First-principles data

At the GGA-PBE level, PtPd₂NiSi₂ (P4̄m2) (-1.5% biaxial strain in the (100) plane) shows a mean density of states in a window of roughly ±0.2 eV centred on E_F of 0.459 states/eV per atom.
According to MACE-MPA-0 (machine-learned potential), HfWSi (F-43m) has an average volume per atom of 19.5 Å³/atom.
According to GFN1-xTB (tight binding), ordered W₀.₇₅Mo₀.₂₅Se₂ (P6̄m2) (remark: doubtful) has an electron band mass of 0.92 m0.
In experiments on MgF2 (P42/mnm), the highest zone-centre phonon is 511.2 cm⁻¹ (rutile, single crystal, 300 K, Raman spectroscopy). At the GGA-PBE level, rutile MgF₂ (P4₂/mnm) (remark: without LO-TO splitting) shows an ω_max(Γ) of 493 1/cm.
According to GGA-PBEsol, Y₂PCl₃ (P4/mmm) (+0.75% biaxial strain in the (100) plane) has a unit-cell edge length c of 5.270 Å, a mass density of 3.297 g/cc, an avg. NN distance r_NN of 2.667 Å, a minimum distance from Y to its nearest neighbors of 2.635 Å, a longest Y–X distance (X = first-shell neighbor) of 2.756 Å and a lattice strain Δd/d_0 of the (100) planes of -0.136 %.
According to r2SCAN meta-GGA, In7AlAs6Sb2 (Pm) has an enthalpy of formation of -0.35 eV per atom.
According to GGA-PBEsol, ScLuO3 (P3m1) has a stiffness matrix element C44 of 93.86 GPa, a Poisson's ratio (Hill) of 0.394, a longitudinal sound speed in the polycrystalline material of 5.386 km/s, a polycrystalline transverse sound velocity of 2.256 km/s and an elastic-constant Debye temperature T_D of 336.1 K.
In experiments on RuGa (Pm-3m), the volume is 13.64 Å³/atom (diffraction). According to revPBE, B2 RuGa (Pm3̄m) has an average volume per atom of 14.2 Å³/atom.
At the PBE+D3 level, trigonal Te (P3₁21) (-2% uniaxial strain along [11-20]) shows a strain energy per atom of 1.357 meV atom⁻¹ and an axial stress under uniaxial loading (tensile positive) of -0.662 GPa.
According to GGA-PBE, Zr₂AgIn (P4mm) (remark: doubtful: it includes the strain energy of another functional's geometry) has an enthalpy of formation of 0.00 eV per atom.
According to PBE+D3(BJ), TiSTe (P6₃mc) (on the lattice of MoSTe) has a mean density of states in a window of roughly ±0.2 eV centred on E_F of 1.037 states/eV per atom, a stiffness matrix element C11 of 34.55 GPa, a stiffness matrix element C12 of 94.02 GPa, a stiffness matrix element C13 of 24.93 GPa, a stiffness matrix element C33 of 91.46 GPa and a stiffness matrix element C44 of 11.27 GPa.
At the DFT-LDA level, HfCrN2 (P-3m1) shows a mean density of states in a window of roughly ±0.2 eV centred on E_F of 0.423 states/eV per atom, an average v_F of 2.907 10⁵ m/s, an electron spin polarization in an energy window around E_F of 21.88 % and a max. atomic spin moment m_s of 2.160 Bohr magnetons.